| Compound | Space group | Theory | Remark | Highest Γ-point phonon frequency [cm^-1] | observed |
|---|---|---|---|---|---|
| NaBCl4 | #63 | PET-MAD-S 1.6 (machine-learned potential) | without LO-TO splitting | 684 | - |
| In2AlP2As | #156 | SevenNet-0 (machine-learned potential) | without LO-TO splitting | 392 | - |
| Ba2TiTaO6 (barium titanium tantalum oxide) | #123 | MACE-MPA-0 (machine-learned potential) | without LO-TO splitting | 485 | - |
| anatase hafnium(IV) oxide | - | DFT (PBEsol) | without LO-TO splitting | 659 | HfO2 (P21/c): highest zone-centre phonon = 773 cm⁻¹ (Raman scattering) |